Calculated properties

Crystal & Space group & Case & Functional & Result & lab value \\
\hline
rock-salt indium monoarsenide & - & - & GGA-PBEsol & ν$_{VRH}$ 0.326; longitudinal sound velocity v$_l$ (polycrystalline) 3.975 km s⁻¹; speed of sound (shear waves, polycrystal) 2.019 km s⁻¹; elastic Debye temperature θ$_D$ 238.3 K & InAs (F-43m): Poisson's ratio 0.282 (isotropic average of measured elastic constants), longitudinal speed of sound 4.2 km/s, transverse speed of sound 2.35 km/s; InAs (sphalerite, F-43m): Debye temperature 249 K \\
Ta$_3$Fe$_2$ & I4/mmm, No. 139 & - & HSE06 hybrid DFT & magnetic moment per atom 0.7 μB per atom & - \\
ordered Ba$_{0.5}$Sr$_{0.5}$MgPH & P3m1, No. 156 & superlattice, 2/2 stacking & PET-OMat-S (machine-learned potential) & mean atomic volume 20 Å³ per atom & - \\
ordered Zn$_{0.5}$Cd$_{0.5}$S$_{0.5}$Se$_{0.25}$Te$_{0.25}$ & P$\bar{4}$, No. 81 & superlattice, 2/2 stacking & r2SCAN meta-GGA & formation enthalpy -0.7 eV per atom & - \\